Calculated properties

- GaCu2Y2 (space group No. 12), neutral V_Y defect, 35-atom cell: r2SCAN mean radial displacement of the defect's first coordination shell (positive outward) -0.055 Å, maximum host-atom displacement 0.311 Å
- Sn3CdSe4 (space group No. 166), neutral V_Se defect (next to 3 Cd and 3 Sn), 32-atom cell, from the pure elements: HSE06 (remark: doubtful: it includes the strain energy of another functional's geometry) energy of formation 2.30 eV
- ZrHfSSe3, 2D sheet: r2SCAN E_vac − E_VBM 6.11 eV
- PdNb8 (space group No. 69): PET-OMAD-S (machine-learned potential) bulk elastic modulus 162 GPa
- Ti2NAs (space group No. 160): r2SCAN+SOC electronic DOS in a window of about ±0.4 eV centered on the Fermi energy 0.260 states/eV per atom
- Sc4ZrAg3 (space group P4/mmm), Pt substituting for Ag (14-fold site), 1 in 12: r2SCAN+SOC (remark: doubtful: it includes the strain energy of another functional's geometry) substitutional energy -2.25 eV
- Ir5Mg2B2As (space group No. 127), neutral As_Mg defect, 40-atom cell, from the pure elements: PBEsol energy of formation 2.57 eV
- NiCoRu (space group No. 25), (010) surface plane, 8.9 Å film: MACE-MPA-0 (machine-learned potential) surface energy γ 2.55 J/m²
- AlZr3N (space group No. 63), (110) surface plane, 6.4 Å film: r2SCAN+SOC (remark: doubtful: it includes the strain energy of another functional's geometry) surface energy γ 2.13 J/m²
- Y4ScSe4 (space group I4/m), La substituting for Y, 1 in 16: vdW-DF3-opt1 electronic DOS in a window of about ±0.4 eV centered on the Fermi energy 0.671 states/eV per atom
- GaAg2Y8, (100) slab, about 8 Å thick (on the ordered crystal's own axes): mBEEF electronic DOS in a window of about ±0.2 eV centered on the Fermi energy 1.191 states/eV per atom
- Sn2In6Ag2AuCu5 (space group No. 42): PBEsol computed VBM–CBM gap 0.00 eV
- RbAgO2 (space group C2/c), (100) surface, 16.3 Å film: MACE-MPA-0+D3(BJ) (machine-learned potential) surface energy γ 0.64 J/m²
- CuNi2Ti (space group No. 123), (110) surface plane, 10.7 Å film: HSE06 work function φ 4.56 eV
- SnGe3S4Se4 (space group No. 16): r2SCAN50 computed VBM–CBM gap 4.73 eV
- Nb5Mo4Fe (space group P4/mmm): HISS magnetization M 0.11 μ_B/atom
- SnMn4O8 (space group No. 12), neutral V_O defect (site 1 of 3), 26-atom cell: LDA (remark: not the ground state) total magnetization of the cell 32 μ_B, maximum local spin moment 3.981 μ_B
- GaCoZr4 (space group No. 124), (101) surface plane, 6.2 Å film: vdW-DF-C09 (remark: doubtful: it includes the strain energy of another functional's geometry) surface energy γ 2.12 J/m²
- AlGaBaTe4 (space group No. 125), (100) surface plane, 12.6 Å film: HSE12 computed VBM–CBM gap 2.42 eV
- Cd4BeS5 (space group No. 82): SevenNet-0 (machine-learned potential) elastic stiffness coefficient c44 26.78 GPa, ν_VRH 0.345, polycrystalline longitudinal elastic wave velocity vl 4.325 km s⁻¹, S-wave velocity of the polycrystalline material 2.106 km s⁻¹, θD from the mean sound velocity 246.8 K
- Na3Ba3As2Bi, (10-10) slab, about 7 Å thick (on the ordered crystal's own axes), with Ca for the outermost Ba: PBEsol E_vac − E_VBM 3.01 eV
- NiCo2Ti2Si4 (space group No. 164): LDA (remark: doubtful: it includes the strain energy of another functional's geometry) formation energy from the elements -0.65 eV/atom
- CaMgZn2Al (space group I-4m2), (100) surface, 8.4 Å film: HSE06 computed VBM–CBM gap 0.00 eV
- RhNb4Ti4 (space group No. 139), neutral Nb_Ti defect, 27-atom cell: r2SCAN electronic DOS in a window of about ±0.4 eV centered on the Fermi energy 1.257 states/eV per atom
- Sc4Ru3Co (space group I4/mmm): HSE06 electronic DOS in a window of about ±0.2 eV centered on the Fermi energy 0.488 states/eV per atom
- Ga5RhSc (space group No. 123), Ni_Rh defect, 1 in 4: r2SCAN electronic DOS in a window of about ±0.4 eV centered on the Fermi energy 0.282 states/eV per atom
- L12 In3Tm: PET-OMat-S (machine-learned potential) volume per atom 24.8 Å^3/atom [experimental value: volume = 23.53 Å³/atom (diffraction)]
- W4MoC5 (space group P-6m2): HSE06 formation energy from the elements -0.21 eV/atom
- NbCoGe (space group F-43m): r2SCAN shear modulus (VRH average) 108.7 GPa, aggregate Young's modulus Y (VRH) 275.3 GPa, elastic stiffness coefficient c11 343.4 GPa, elastic stiffness coefficient c12 123.3 GPa, elastic stiffness coefficient c44 107.7 GPa, ν_VRH 0.267
- Ga3AlAu2Cu2Zr4 (space group No. 35): r2SCAN+SOC energy of mixing ΔE_mix (reference states: Zr4Au4AlGa3 and Zr4Cu4AlGa3, both in space group P-43m) 13.20 meV/atom
- V2Nb (space group No. 227), neutral H_i defect, 24-atom cell: r2SCAN+SOC electronic DOS in a window of about ±0.4 eV centered on the Fermi energy 1.169 states/eV per atom
- Sn3AlAu2Ag10 (space group No. 99), middle pair: WC (remark: doubtful) electronic DOS in a window of about ±0.4 eV centered on the Fermi energy 0.283 states/eV per atom